strontium nitride chloride (space group R-3m) by r2SCAN+rVV10 => calculated widest gap near the Fermi level 2.202 eV, calculated gap between filled and empty levels 2.202 eV
LaAs3O9 (space group C222_1), neutral vacant O site (Va_O) (site 1 of 5), cell size N_atoms = 26 by HSE06@PBE => calculated widest gap near the Fermi level 3.704 eV, calculated gap between filled and empty levels 3.704 eV
ordered Ge2.5Si0.5N4 (space group I-4) by PBEsol => calculated widest gap near the Fermi level 1.986 eV, calculated gap between filled and empty levels 1.986 eV
AlGaInP3 (space group P3m1), neutral antisite Al on the Ga sublattice (Al_Ga) (site 1 of 2), cell size N_atoms = 36 by PBE0@PBE => calculated widest gap near the Fermi level 2.368 eV, calculated gap between filled and empty levels 2.368 eV
ordered Hf0.5Zr0.5O2 (space group I4_1/a), neutral vacant O site (Va_O), cell size N_atoms = 24 by PBE => calculated widest gap near the Fermi level 2.545 eV, calculated gap between filled and empty levels 1.023 eV
GeO2 (space group I41/amd) by HSE06@PBE => calculated widest gap near the Fermi level 4.171 eV, calculated gap between filled and empty levels 4.171 eV; vs experiment: GeO2 (rutile, P42/mnm): band gap = 4.68 eV (10 K, optical absorption)
corundum-type indium(III) oxide (space group R-3c), Mo-on-In substitution (Mo_In), site fraction 1/16 by PBEsol (remark: doubtful: the moment doesn't fit the electron count, so bands are partly filled on this k-mesh) => calculated widest gap near the Fermi level 1.253 eV, calculated gap between filled and empty levels 0.000 eV; vs experiment: undoped In2O3 (corundum (α), R-3c): optical gap = 3.7 eV
LAO (space group Imma), Zn-on-Al substitution (Zn_Al), doped with 12.5% zinc by HSEsol => calculated widest gap near the Fermi level 4.666 eV, calculated gap between filled and empty levels 0.000 eV, net spin moment of the cell 0.999 μB, largest spin moment on one atom 0.088 μB; vs experiment: undoped LaAlO3 (perovskite): band gap = 5.6 eV (d-state bandgap)